At the r2SCAN meta-GGA level, HfNbN$_{2}$ (P$\bar{6}$m2) shows a volume of 11 Å3/atom.

At the DFT (PBE) level, MnZn$_{4}$ (Im$\bar{3}$m) (uniaxially strained by +1% along [001]) (remark: not the ground state) shows a volume of 18 Å3/atom.

According to DFT (PBE), Bi$_{5}$Sb$_{3}$ (R3m) (uniaxially strained by -0.8% along [11$\bar{2}$0]) has a volume of 35 Å3/atom.

According to DFT (PBE), LuTaO$_{4}$ (P2/c) has a volume of 13 Å3/atom. Measurements on it find a volume of 11.92 Å³/atom (diffraction).